First-principles data

NaAlS₂ [C2/c, monoclinic] by MN12-SX => calculated electronic band gap 4.39 eV
orthorhombic RuB₂, +2.25% shear deformation between [001] and [100] by WC => calculated electronic band gap 0.00 eV; vs expt.: unstrained RuB2 (orthorhombic layered, puckered boron honeycomb, Pmmn): band gap 0 eV (metallic, no gap)
ordered Zr₀.₂₅Ti₀.₇₅S₂ [R-3m, rhombohedral] by HISS => calculated electronic band gap 0.77 eV
Hf₂ZrCN₂ [I4mm, tetragonal] by HSE06 hybrid DFT => calculated electronic band gap 0.00 eV